Computed values

Task: estimate the PBEsol result for Po2Te3 (P3121, #152).
Answer: rigidity modulus 22 GPa and modulus of elasticity 56 GPa

Q: What does r2SCAN+rVV10 give for Bi6Br2LaSr7 (P4/mmm, #123)?
A: The spectral width of the hyperbolic region is 0.00 eV, the C* value in CIELAB colour space is 8, the L* is 52, the CIELAB a* is -4, the b* color value (+ yellow, − blue) is -8 and the lowest principal plasma energy is 1.75 eV.

Q: What does r2SCAN+rVV10 give for Mn3S6Sb2 (Cmc21, #36)?
A: The E_f is -0.70 eV per atom.

Q: What does HSE06 give for Gd2O3 (C2/m, #12)?
A: The calculated direct band gap is 5.25 eV and the calculated band gap with SOC is 5.24 eV.
In the lab, Gd2O3 (Ia-3) shows a band gap of 5.4 eV (at an unstated temperature).